Simulation summary

compound & space group & case & theory & result & expt. \\
\hline
ErFe4P2 & P42/mnm & no spin & r2SCAN meta-GGA & incompressibility 225 GPa & - \\
La$_{2}$GeI$_{2}$ & #166 & - & optB86b-vdW & exfoliation energy (E$_{exf}$) 15.6 meV/Å^2 & - \\
YAgTe$_{2}$ & #113 & - & r2SCAN+rVV10 & formation energy -1.1 eV atom⁻¹ & - \\
copper orthoborate & #189 & - & r2SCAN meta-GGA & average volume per atom 16 Å3/atom & Cu3(BO3)2 (P-1): volume = 10.25 Å³/atom (diffraction) \\
gadolinium trihydride & #225 & - & r2SCAN meta-GGA & incompressibility 96 GPa & bulk modulus = 78 GPa (fcc metal sublattice, high-pressure phase, extrapolated to zero pressure, pressure derivative fixed at 4, equation of state fit) \\
MgSn2(BO3)2 & R-3 & - & r2SCAN+rVV10 & formation energy -2.3 eV atom⁻¹ & - \\
RbKMnFe$_{4}$O$_{9}$ & #2 & - & r2SCAN+U & density ρ 4.27 g/cm3 & - \\
MnVF$_{4}$ & #65 & - & r2SCAN+U & total magnetic moment per atom 0.3 μB/atom & - \\
double perovskite Ba$_{2}$MgMoO$_{6}$ & - & gap: G0W0 & the Bethe-Salpeter equation (on r2SCAN's bands) & BSE-calculated electron–hole binding energy of the lowest-lying spin-singlet exciton 0.999 eV; energy of the first bright exciton relative to the lowest singlet exciton 602 meV; energy of the first non-dark singlet exciton relative to the lowest singlet 602 meV; total oscillator strength f$_{tot}$ of the first bright exciton 1.23 per nm³; lowest bright exciton oscillator strength for optimally polarised light 1.2 per nm³; E(S$_{1}$) − E(T$_{1}$) 366.5 meV & - \\
calcium hydride iodide & #129 & - & a fit to the RPA's screening (on r2SCAN's bands) & range-separation parameter μ 1.23 Å⁻¹ & - \\
ScSCl & P63mc & - & DFT (PBE) & total magnetic moment per atom 0.0 μB/atom & - \\
PrB$_{2}$C$_{2}$ & #127 & - & r2SCAN meta-GGA & formation energy -0.5 eV atom⁻¹ & - \\